With DFT-LDA, we obtain for ZrSnTe [P4/nmm, No. 129] (cell parameters taken from ZrGeTe) an incompressibility of 155 GPa.
With PET-OMat-S (machine-learned potential), we obtain for InAl4As3Sb2 [R3m] an incompressibility of 54 GPa.
With GGA-PBEsol, we obtain for Al<sub>3</sub>As<sub>2</sub>Sb [P3m1, No. 156] an incompressibility of 64 GPa.
When ScAl3 (Pm-3m) is measured, the bulk modulus is 91.5 GPa (L12 ordered cubic, 298 K). Calculations on L12 scandium trialuminide with GGA-PBE yield an incompressibility of 86 GPa.
As measured, In (tetragonal, I4/mmm) has a bulk modulus of 41.1 GPa (298 K). With GGA-PBE, we obtain for bcc indium an incompressibility of 31 GPa.
Calculations on ordered Cs<sub>0.5</sub>K<sub>0.5</sub>Cl [Cmcm, No. 63] with GGA-PBEsol yield an incompressibility of 16 GPa.
Calculations on PBr<sub>3</sub> (phosphorus tribromide) [P6<sub>3</sub>, No. 173] with DFT-LDA yield an incompressibility of 24 GPa.
With rigid-ion Morse (force field), we obtain for normal spinel magnesium orthostannate an incompressibility of 148 GPa.
Calculations on Ga<sub>3</sub>V<sub>3</sub>N<sub>8</sub> [P-6, No. 174] with SevenNet-0 (machine-learned potential) yield an incompressibility of 117 GPa.
With r²SCAN, we obtain for BaSnZr<sub>2</sub>O<sub>6</sub> [Pmm2, No. 25] an incompressibility of 132 GPa.
With PET-OMat-S (machine-learned potential), we obtain for Ag<sub>4</sub>Se<sub>3</sub> [R-3m, No. 166] an incompressibility of 64 GPa.
With rigid-ion Morse (force field), we obtain for ordered Mg<sub>0.2</sub>Zn<sub>0.8</sub>O [I-4m2, No. 119] an incompressibility of 145 GPa.
With MACE-MPA-0 (machine-learned potential), we obtain for LaB<sub>12</sub>Pb [P4/mmm, No. 123] an incompressibility of 184 GPa.
With GGA-PBE, we obtain for Ag2PbAsI [P3m1] an incompressibility of 31 GPa.
Experiment gives SiC (phase not stated) a bulk modulus of 220 GPa (approximate). Calculations on SiC (silicon carbide) [R-3m, No. 166] with optB88-vdW yield an incompressibility of 189 GPa.
Calculations on WSSe [P-3m1, No. 164] with PET-MAD-S 1.6+D3(BJ) (machine-learned potential) yield an incompressibility of 54 GPa.